VRuIrPt (space group Pmmm); r2SCAN; volume: 14 Å³ per atom
Nb3B4 (space group Immm), -0.8% biaxial strain in the (100) plane; PBEsol; volume: 10 Å³ per atom [experiment: unstrained Nb3B4 (Immm): volume 10.97 Å³/atom (diffraction)]
K₂CdSnS₄ (space group C2); r2SCAN; volume: 29 Å³ per atom
Ba₂Au₄ZnGaIn₂ (space group C222); HSE12s; volume: 25 Å³ per atom
ordered Sc₀.₅In₀.₅N (space group P3m1), under uniaxial strain of -1.5% in the [1-100] direction; MS-B86bl; volume: 15 Å³ per atom
CuGaSSe (space group I2₁2₁2₁); WC; volume: 20 Å³ per atom
Sr₃BeN₂O (space group P4/mmm); r2SCAN; volume: 17 Å³ per atom
ordered Ga₀.₇₅Al₀.₂₅Sb (space group Pm); optB88-vdW; volume: 30 Å³ per atom
Mg₂ScWS₃O₃ (space group P1); PET-OMAD-S (machine-learned potential); volume: 16 Å³ per atom
ZrScAu2 (space group P4mm); r2SCAN; volume: 20 Å³ per atom
BaLaZn₂In₂ (space group P-3m1); PBEsol; volume: 28 Å³ per atom
Ra₂SrSeS₂ (space group C2/c); PET-MAD-S 1.6+D3(BJ) (machine-learned potential); volume: 34 Å³ per atom
Ba₂SrMn₂O₈ (space group R-3m); PET-OMat-S (machine-learned potential); volume: 16 Å³ per atom
TlAsF6 (space group R-3); MS-B86bl; volume: 18 Å³ per atom
AgCuMgSnTe₄ (space group I-4), under uniaxial strain of +1% in the [001] direction; r2SCAN+D3(BJ)-ATM; volume: 31 Å³ per atom
MoP (space group P-6m2); MS0; volume: 14 Å³ per atom [experiment: volume 14.35 Å³/atom (diffraction)]